| Compound | Space group | System | Functional | Calculated largest energy gap near the Fermi level [eV] | Calculated occupied-unoccupied gap [eV] | measured |
|---|---|---|---|---|---|---|
| high-temperature tetragonal niobyl phosphate | - | substitutional hafnium on the niobium site, 1 in 4 | DFT-r2SCAN | 3.390 | 0.000 | - |
| ordered GaTe0.5Se0.5 | P3m1, trigonal | neutral vacancy on the selenium sublattice (site 2 of 2), 32-atom cell | HSE06@PBE | 0.398 | 0.398 | GaTe0.5Se0.5 (alloy, monoclinic, C2/m): band gap 1.8 eV (nanostructure, photoluminescence) |